Formula	Space group	Case	measured	Theory	Remark	Result
ordered GaP0.2As0.8	I-4m2, no. 119	-	GaP0.2As0.8 (alloy, F-43m): band gap 1.62 eV (300 K)	HSE06 hybrid DFT	-	calculated band gap 1.62 eV
LaMn2O6	P-31m, no. 162	-	-	r2SCAN meta-GGA	-	density of states within about 0.2 eV of the Fermi level 0.454 states/eV per atom; spin polarisation near the Fermi level 100 %; shear modulus (Hill average) 49.47 GPa; Young's modulus (Hill average) 134.2 GPa; elastic constant C11 276.0 GPa; elastic constant C12 136.5 GPa
Zn3Ga2Se6	R3, no. 146	uniaxial strain ε = +1% along [0001]	-	DFT (PBEsol)	doubtful	mean electronic relative permittivity 7.599; long-wavelength refractive index (mean over directions) 2.757
AlHBr	Immm, no. 71	-	-	GAM	doubtful: it relaxed to a cell whose proportions differ from the given one's by over 8%	calculated band gap 1.98 eV
ordered Ge0.5Si0.5C	R3m, no. 160	-	-	r2SCAN meta-GGA	-	volume 11.1 Å³ per atom
chalcopyrite silver aluminum diselenide	-	-	volume 23.83 Å³/atom (diffraction)	PET-OMat-S (machine-learned potential)	-	volume 25.3 Å³ per atom
B2NAs	P-4m2, no. 115	at a pressure of 2.5 GPa	-	DFT-LDA	-	calculated band gap 0.00 eV
CdZn6S7	R3m, no. 160	-	-	HISS+SOC	-	calculated band gap 3.32 eV
LaCo2B2	I4/mmm, no. 139	under biaxial strain of -1% in the (001) plane	unstrained LaCo2B2 (I4/mmm): resistivity 70 μΩ cm (polycrystal, 300 K, DC four-probe)	r2SCAN meta-GGA	-	lowest optical phonon at the zone centre (negative if imaginary) 121.8 cm⁻¹; resistivity from phonons at 300 K (in the basal plane) 24.75 μΩ cm; resistivity from phonons at 300 K (along c) 17.68 μΩ cm; electron-phonon coupling constant λ 0.334; electrons' mean free path at 300 K 7.101 nm
SrRu2O6	P-31m, no. 162	[1-100]–[0001] shear strain: +2.25%	-	PBEsol+DMFT	-	largest lasting moment of a d shell in the paramagnet 0.791 μB; largest instantaneous moment of a d shell 1.858 μB; mass enhancement of the quasiparticles 1.927
Mg2Al2S2Se3	P-3m1	-4.5% uniaxial strain along [1-100], other dimensions held	-	r2SCAN+D3(BJ)	-	energy relative to the unstrained cell 15.98 meV/atom; uniaxial stress, positive in tension -5.355 GPa
Li2LaRhO4	P2/m, no. 10	-	-	optB88-vdW	doubtful	mean electron effective mass 1.68 electron masses
Zn6Te5S	Cm, no. 8	under biaxial strain of +1% in the (001) plane	-	PET-MAD-S 1.6+D3(BJ) (machine-learned potential)	-	energy relative to the unstrained cell 1.646 meV/atom; mean in-plane stress, positive in tension 0.991 GPa
Pd4Ni	Immm	-	-	MACE-MPA-0 (machine-learned potential)	-	volume 14.6 Å³ per atom
ordered Na0.5Cs0.5CaCl3	R3, no. 146	-	-	r2SCAN meta-GGA	-	lowest optical phonon at the zone centre (negative if imaginary) 38.02 cm⁻¹; mean electronic relative permittivity 2.562; long-wavelength refractive index (mean over directions) 1.601; birefringence (extraordinary less ordinary index) -0.005
Ti3AuN	Pm-3m, no. 221	under biaxial strain of +3% in the (001) plane	-	HSE06 hybrid DFT	-	net magnetic moment 0.27 μB per atom
Zr8AgAuIn2	C2/m	+3% biaxial strain in the (001) plane, other dimensions held	-	r2SCAN meta-GGA	-	mean distance to the nearest neighbour 3.162 Å; shortest distance from Zr to its first shell of neighbours 3.157 Å; longest distance from Zr to its first shell of neighbours 3.231 Å
Cr3C	Immm, no. 71	-	-	MACE-MPA-0 (machine-learned potential)	-	formation energy 0.04 eV per atom
SrPb2O2I2	C2/m, no. 12	under biaxial strain of +2% in the (001) plane	-	HSE06 hybrid DFT	-	calculated smallest direct gap 3.433 eV
Ga2Al2As3Bi	Fmm2	-	-	HLE16	-	hole mass (harmonic mean over directions) 0.105 m_e
ordered Y3Al0.5Ga0.5Se2	C2/m, no. 12	+1.5% biaxial (001) strain at constant perpendicular cell length	-	r2SCAN meta-GGA	without LO-TO splitting	highest zone-center phonon frequency 298 cm⁻¹
hexagonal dilithium peroxide	-	uniaxial strain ε = -0.5% along [11-20]	unstrained LiO (P63/mmc): optical gap 3.0 eV (powder, 295 K, UV/Vis diffuse reflectance)	r2SCAN meta-GGA	-	calculated band gap 2.75 eV
TaCr2N	Cmmm, no. 65	-	-	DFT (PBEsol)	-	density of states within about 0.2 eV of the Fermi level 0.714 states/eV per atom; mean Fermi velocity 3.108 10⁵ m/s; shear modulus (Hill average) 97.35 GPa; Young's modulus (Hill average) 261.8 GPa; Poisson's ratio (Hill average) 0.345; longitudinal speed of sound in a polycrystal 6.145 km/s
Cd3BeSeTe3	Pmm2, no. 25	using the Hg3BeSeTe3 cell parameters	-	HSE06 hybrid DFT	-	calculated smallest direct gap 1.776 eV